Crystal & Space group & Functional & Volume [A^3/atom] & experiment \\
\hline
Bi1 Cs1 Mn4 Te3 & Amm2, orthorhombic & hybrid DFT (HSE06) & 38.2 & - \\
Al1 C1 Fe3 & R-3m, rhombohedral & DFT (r2SCAN) & 11.1 & - \\
Ag22 Cd14 S9 Zn8 & Amm2, orthorhombic & r2SCAN+rVV10 & 18.7 & - \\
Ge6 Ni1 & P-3m1, trigonal & DFT (r2SCAN) & 19.7 & - \\
O5 Ti2 Zn2 & Pm, monoclinic & r2SCAN+U & 11.4 & - \\
C3 Nb3 Y1 & C2/m, monoclinic & DFT (r2SCAN) & 13.9 & - \\
Cd4 F4 H6 Mg1 O8 Pb1 & Pm, monoclinic & r2SCAN+rVV10 & 10.7 & - \\
Be1 Mo1 O4 & I-4, tetragonal & DFT (r2SCAN) & 19.1 & - \\
ordered AlTe0.5S2.5 & P3m1, trigonal & r2SCAN+rVV10 & 21.6 & - \\
In2 N4 Sr1 Zr1 & R3m, rhombohedral & DFT (r2SCAN) & 15.1 & - \\
Fe1 Pb2 Sb1 & P4/nmm, tetragonal & r2SCAN+rVV10 & 26.4 & - \\
O7 V2 Zn2 & P21/c, monoclinic & DFT (r2SCAN) & 12.7 & O7 V2 Zn2 (C2/m): volume = 12.71 Å³/atom (diffraction) \\
LaMnRhO4 & P4/nmm & r2SCAN+U & 12.7 & - \\
Cr1 Mn2 S6 Sb1 & P-3m1, trigonal & r2SCAN+rVV10 & 18.9 & - \\
Co1 Hf2 P4 Sr1 & Cmmm, orthorhombic & DFT (r2SCAN) & 19.8 & - \\
K4 Li1 N3 Sn2 & I4/mmm, tetragonal & DFT (r2SCAN) & 27.4 & - \\
Mo1 O7 Zr2 & P21, monoclinic & r2SCAN+rVV10 & 13.3 & - \\
Au2 Bi1 Si3 & P1, triclinic & DFT (r2SCAN) & 21.9 & - \\
Cd1 Lu2 S4 & I-42d, tetragonal & DFT (r2SCAN) & 23.0 & Cd1 Lu2 S4 (Fd-3m): volume = 23.41 Å³/atom (diffraction) \\
Al1 La3 O9 Sc2 & C2/c, monoclinic & SCAN & 12.4 & - \\
ordered Sr2Hf0.5Ti0.5O4 & Cmmm, orthorhombic & DFT (r2SCAN) & 14.4 & - \\
H9 Ir2 O8 Th6 & P4/m, tetragonal & r2SCAN+rVV10 & 11.6 & - \\
N2 Se1 Ti2 & P63/mmc, hexagonal & DFT (r2SCAN) & 12.8 & - \\
Ac1 Ga3 Zr5 & P6/mmm, hexagonal & DFT (r2SCAN) & 22.3 & - \\
Mn1 Nb3 Se8 & P-3m1, trigonal & r2SCAN+rVV10 & 22.4 & - \\
Ag2 Ca1 Hf1 O4 & P2/c, monoclinic & DFT (r2SCAN) & 15.3 & - \\
O6 Rh2 Te1 & P-31m, trigonal & r2SCAN+rVV10 & 11.8 & - \\
O7 Sb2 Zr2 & P42/ncm, tetragonal & DFT (r2SCAN) & 12.7 & - \\
As16 O41 & P1, triclinic & DFT (r2SCAN) & 12.2 & - \\
Ta7Si & P21/m & DFT (r2SCAN) & 17.4 & - \\
MoAu3P2 & Cmc21 & r2SCAN+rVV10 & 16.6 & - \\
O6 Si1 Zr2 & P-1, triclinic & DFT (r2SCAN) & 11.3 & - \\